{"formula": "cubic AuV3C", "sg": "Pm-3m", "xc": "r2SCAN", "volume [Å³ per atom]": 12.9}
{"formula": "tetragonal lanthanum ferrite", "sg": "I4/mcm", "xc": "r2SCAN+U", "volume [Å³ per atom]": 12.1, "experiment": "LaFeO3 (Pnma): volume = 12.11 Å³/atom (diffraction)"}
{"formula": "C2H7N", "sg": "P21/c", "xc": "r2SCAN+rVV10", "energy of formation [eV per atom]": -0.21}
{"formula": "RbMnFeSe3", "sg": "C2221", "xc": "r2SCAN", "density [g/cm³]": 4.25, "energy above competing phases [meV/atom]": 20, "cohesive energy [eV/atom]": 3.63}
{"formula": "Hg2HfF6", "sg": "R-3", "case": "no spin", "xc": "r2SCAN", "volume [Å³ per atom]": 16.9}
{"formula": "IrPb2", "sg": "I4/mcm", "xc": "r2SCAN", "volume [Å³ per atom]": 22.4}
{"formula": "Cs7V2I5Br6", "sg": "C2/m", "xc": "r2SCAN+U", "computed least direct gap [eV]": 3.19}
{"formula": "cubic CeLiCs2Br6", "sg": "Fm-3m", "xc": "r2SCAN", "largest atomic moment [μB]": 1.01, "magnetisation [T]": 0.03, "lead of parallel spins over the best other order [meV per magnetic atom]": 0.0}
{"formula": "Y3Pt4In4", "sg": "Immm", "xc": "PBE", "net moment [μB per atom]": 0.00}
{"formula": "tetragonal Mn2OSe", "sg": "I-42d", "xc": "BEEF-vdW", "largest atomic moment [μB]": 3.73, "magnetisation [T]": 0.00, "lead of parallel spins over the best other order [meV per magnetic atom]": -278}
{"formula": "orthorhombic BeMg2BaSe4", "sg": "Ama2", "xc": "HSEsol", "computed band gap [eV]": 3.15}
{"formula": "CrHfN2", "sg": "I41/amd", "xc": "r2SCAN", "largest atomic moment [μB]": 2.61, "magnetisation [T]": 0.79, "size of the spin polarisation at Fermi level [%]": 20, "lead of parallel spins over the best other order [meV per magnetic atom]": 67}
{"formula": "hexagonal Be3Zr2Si", "sg": "P-6m2", "xc": "r2SCAN", "shear modulus [GPa]": 106, "Young's modulus [GPa]": 253}
{"formula": "cubic AlB6", "sg": "Pm-3m", "xc": "PBE", "volume [Å³ per atom]": 10.2}
{"formula": "Cs2KPbF5", "sg": "I4mm", "xc": "r2SCAN", "energy of formation [eV per atom]": -2.78}
{"formula": "tetragonal AlLiGe2P4", "sg": "I-4", "xc": "HSE06", "computed least direct gap [eV]": 2.04}
{"formula": "monoclinic MnLiF4", "sg": "P21/c", "xc": "r2SCAN+rVV10", "energy of formation [eV per atom]": -3.01}
{"formula": "monoclinic Al5In3Be4S16", "sg": "Pm", "xc": "a fit to the RPA's screening (on r2SCAN's bands)", "inverse range of the screening [Å⁻¹]": 1.29}
{"formula": "rhombohedral BiNa3S3", "sg": "R3c", "xc": "PBE", "bulk modulus [GPa]": 21}
{"formula": "cubic phosphine", "sg": "P213", "xc": "HSE06", "computed least direct gap [eV]": 5.47}
{"formula": "tetragonal MnNi2F6", "sg": "P-421m", "xc": "r2SCAN+U", "density [g/cm³]": 4.47, "energy above competing phases [meV/atom]": 5}
{"formula": "TaNiB", "sg": "Pnma", "xc": "the learned potential PET-OMATPES, at its own relaxed structure and not DFT's", "volume in a learned potential, at its own relaxed structure [Å³ per atom]": 10.86, "formation energy in a learned potential, at its own relaxed structures [eV per atom]": -0.650, "energy above rivals in a learned potential, at its own relaxed structures [meV per atom]": -18}
{"formula": "tetragonal strontium tungstate", "sg": "I-42m", "xc": "HSE06", "volume [Å³ per atom]": 16.5}
{"formula": "tetragonal Al3LaB", "sg": "I4mm", "xc": "PBE", "energy of formation [eV per atom]": -0.22}
{"formula": "orthorhombic Ga11Ce3", "sg": "Immm", "xc": "PBE", "net moment [μB per atom]": 0.19}
{"formula": "TaReOs", "sg": "Ama2", "xc": "PBE", "density [g/cm³]": 19.41, "energy above competing phases [meV/atom]": 295, "cohesive energy [eV/atom]": 8.11, "states at Fermi level [per eV per atom]": 0.88}
{"formula": "cubic MnK2Br6", "sg": "Fm-3m", "xc": "PBE", "computed least direct gap [eV]": 0.72}
{"formula": "orthorhombic PtNaKAs2", "sg": "Cmcm", "xc": "r2SCAN", "net moment [μB per atom]": 0.00}
{"formula": "tetragonal Ir2ErSi2", "sg": "I4/mmm", "xc": "r2SCAN", "energy of formation [eV per atom]": -1.17}
{"formula": "rhombohedral FeCuAc2O6", "sg": "R-3", "xc": "r2SCAN+U", "density [g/cm³]": 9.03, "energy above competing phases [meV/atom]": -8}
{"formula": "orthorhombic Mn7Pb2O9", "sg": "Imm2", "xc": "r2SCAN+U", "density [g/cm³]": 5.70, "energy above competing phases [meV/atom]": 30}
{"formula": "hexagonal Al2Mg3Y3Si", "sg": "P-62m", "xc": "r2SCAN", "energy of formation [eV per atom]": -0.40}